First-principles data

compound  space group  functional  V/N [Å3/atom]  observed
Li2PdAu  P4/mmm  DFT (r2SCAN)  14.1  -
Hg3TaOF5  P1  r²SCAN+rVV10  19.4  -
K4SeS  P4/mmm  DFT (r2SCAN)  35.8  -
Heusler LaCu2In  -  DFT (r2SCAN)  20.1  volume = 20.14 Å³/atom (diffraction)
Hf2O  Pnnm  DFT (r2SCAN)  15.2  -
IrSbS  Pmn21  r²SCAN+rVV10  19.2  IrSbS (Pca21): volume = 18.23 Å³/atom (diffraction)
Rb4HgP2  R-3m  r²SCAN+rVV10  39.1  -
BaSr3H4I4  P4mm  r²SCAN+rVV10  26.1  -